First-principles data

crystal, space group, system, functional, remark, result, expt.
rocksalt gallium nitride, "Fm3̄m, cubic", -, r2SCANh, -, theoretical minimum direct band gap 4.24 eV; density 7.49 g cm⁻³; decomposition energy (negative if stable) 477 meV atom⁻¹, "GaN (P63mc): density 6.1 g/cm³ (298 K); GaN (wurtzite, P63mc): band gap 3.5 eV"
B20 TcSi, -, -, r2SCAN, -, magnetization M 0.0 μB per atom, -
wurtzite silicon carbide, -, point defect Fe_{Si}, "r2SCAN, against HSE06's band edges", -, donor ionization energy 2.29 eV; acceptor CTL w.r.t. VBM 1.39 eV; energy separation between the deepest defect level and the nearest band edge 1.39 eV, -
B20 chromium monosilicide, -, -, r2SCAN, -, bulk modulus B0 159 GPa, -
CuNb₃O₈, "P2₁/c, monoclinic", -, PBEsol, -, elastic shear modulus 53 GPa; Young's modulus 141 GPa, -
Zr₂Ta₂C₃, "C2/m, monoclinic", point defect V_{C}⁰, r2SCAN, -, formation energy of a vacancy of the most electronegative species 2.25 eV; change in total supercell magnetisation on introducing a vacancy 0.00 μ_B, -
Eu7GdEr8Te16, R-3m, -, r2SCAN+rVV10, -, elastic shear modulus 32 GPa; Young's modulus 81 GPa, -
La4Co2Sn5, Amm2, -, r2SCAN, -, average volume per atom 29 A^3/atom, -
KLiGd₂Mo₄O₁₆, "C2/c, monoclinic", -, r2SCAN, the magnetic order is undecided, magnetization M 0.0 μB per atom, -
tetragonal silicon disulfide(110) slab, -, -, r2SCAN, -, surface energy γ 0.7 J/m², -
cubic inverse perovskite Ba₃SbN(210) slab, -, -, r2SCAN, perhaps lowered by a distortion, surface energy γ 0.5 J/m², -
MnGa₂(100) slab, "P4/mmm, tetragonal", -, r2SCAN, "on (100), next to Mn", r²SCAN barrier height ΔE‡ for dissociating adsorbed H₂O 0.90 eV; energy barrier for dissociating gaseous H₂O on the surface (r²SCAN) 0.61 eV; transition-state energy ETS for dissociative adsorption of H₂O (r²SCAN) 0.613 eV, -
In₃₆IrTe₁₈Se₁₇, "P3m1, trigonal", -, r2SCAN+rVV10, -, ΔHf -0.5 eV atom⁻¹, -
TbSb₃Te₆, "P2₁/m, monoclinic", -, r2SCAN+rVV10, 4f levels left out, theoretical energy band gap 0.5 eV, -
ThGeO4, I41/a, -, r2SCAN, -, density 7.97 g cm⁻³; decomposition energy (negative if stable) -4 meV atom⁻¹; crystal binding energy relative to isolated atoms 6.51 eV atom⁻¹, "density 8.05 g/cm³ (scheelite (α), X-ray density)"
HfRe₂(101̄1) slab, "P6₃/mmc, hexagonal", -, r2SCAN, -, work function φ 3.6 eV, -
Sr5YO6, C2/m, (001) surface, r2SCAN, -, work function φ 3.0 eV, -
Ruddlesden–Popper Sr3Ti2O7, I4/mmm, "gap: HSE06, wavelength: 589, thickness: 500", r2SCAN with independent particles and HSE06's gap, -, polarization anisotropy of the absorption onset 0.52 eV; absorption coefficient at 589 nm 0.00 per μm; theoretical maximum solar cell efficiency for a film 500 nm thick 0.2 %; electronic contribution to the relative permittivity at the independent-particle level 4.47; νd 22.4, "electronic permittivity 4.7 (powder, infrared reflectivity fit)"
BaHfN₂, "P4/nmm, tetragonal", -, r2SCAN, -, static relative permittivity εr screening a point charge 27.2, -
ScRuSn, "I4/mmm, tetragonal", -, r2SCAN, -, elastic shear modulus 45 GPa; Young's modulus 116 GPa, -
Al₂BiP, "I4̄2d, tetragonal", point defect Znᵢ, the study of a defect in HSE06 (with r2SCAN+rVV10's lattice and size correction), -, "donor ionisation energy EC − ED calculated with HSE06 0.66 eV; HSE06 trap depth of the deepest defect level, relative to the nearest band edge 0.66 eV", -
BaAl2Te2Se2, Cccm, -, r2SCAN+rVV10, -, magnetization M 0.0 μB per atom, -
clinopyroxene CaMnGe₂O₆, -, -, r2SCAN+U+rVV10, -, magnetization M 0.0 μB per atom, -
BaAgTeF(111) slab, "P4/nmm, tetragonal", -, r2SCAN+rVV10, -, surface energy γ 0.7 J/m², -